Crystal & Symmetry & Case & experiment & Functional & Remark & Result \\
\hline
RbKTl2Br4 & P2/m & - & - & r2SCAN & - & electron effective mass m* 0.45 m_0 \\
V4SiC2P & P-6m2, no. 187 & - & - & PET-OMAD-S (machine-learned potential) & - & volume 10.9 Å^3/atom \\
hexagonal Pd2Ge & P-62m, no. 189 & - & - & r2SCAN+SOC & - & volume 15.0 Å^3/atom \\
Ba2Zn2SiGe & P-6m2 & - & - & LDA & - & volume 25.5 Å^3/atom \\
FeTaO4 & I-4m2, no. 119 & (001) biaxial strain, ε = -1.2% & - & r2SCAN+rVV10 & - & theoretical band-gap energy 1.98 eV \\
Ti3C2As & P63/mmc & - & - & r2SCAN & - & cell length a 3.158 Å; cell length c 16.93 Å; theoretical density 5.509 g/cm3; mean nearest-neighbor separation 2.219 Å \\
ilmenite-type LiNbO3 & - & applied [1-100]–[11-20] shear of +3% & unstrained LiNbO3 (R-3): highest zone-centre phonon 738 cm⁻¹ (powder, Raman scattering) & HSE06 & without LO-TO splitting & highest phonon wavenumber at q = 0 (without LO–TO splitting) 811 cm-1 \\
Mn2AlPb & I4mm & on the lattice of Mn2AlGe & - & r2SCAN & - & mean nearest-neighbor separation 2.388 Å; mean distance between the lead site and the 10 closest atoms 2.742 Å \\